DFT results

Cu2InAlS2Se2 [P1] (at 6 GPa) was studied in PBEsol, where its volume per atom equals 19.6 Å3/atom.
Within MACE-MPA-0 (machine-learned potential), AgCuLa2Sr2O8 [Amm2] is found to have a volume per atom of 14.2 Å3/atom.
HfZr2Pt2NiAl3 [Amm2] was studied in r2SCAN, where its volume per atom equals 17.0 Å3/atom.
BiAgSiSe4 [C2] (ordered I-4 structure) was studied in PET-OMAD-S (machine-learned potential), where its volume per atom equals 26.4 Å3/atom.
Within PBEsol, Ir2ZrSiGe [I4mm] is found to have a volume per atom of 15.9 Å3/atom.
WHfN [P4/nmm] was studied in PET-OMat-S (machine-learned potential), where its volume per atom equals 13.4 Å3/atom.
Within r²SCAN+D3(BJ), NbHfSe2Te2 [Cm] is found to have a volume per atom of 26.1 Å3/atom.
Within PET-OMat-S (machine-learned potential), cubic HfO2 [Fm-3m] is found to have a volume per atom of 10.9 Å3/atom. In experiments on HfO2 (Fm-3m), the volume is 11.15 Å³/atom (diffraction).
Within MACE-MPA-0 (machine-learned potential), MgLi3O [Pm-3m] is found to have a volume per atom of 13.8 Å3/atom.
Within PBEsol, In3GaTe4 [Pmmm] (-1.6% uniaxial strain along [010]) is found to have a volume per atom of 28.0 Å3/atom.
Bi2Sn3Se6 [P-31m] was studied in MACE-MPA-0 (machine-learned potential), where its volume per atom equals 30.1 Å3/atom.
Within LDA, RhPd2Fe [I-4m2] is found to have a volume per atom of 13.3 Å3/atom.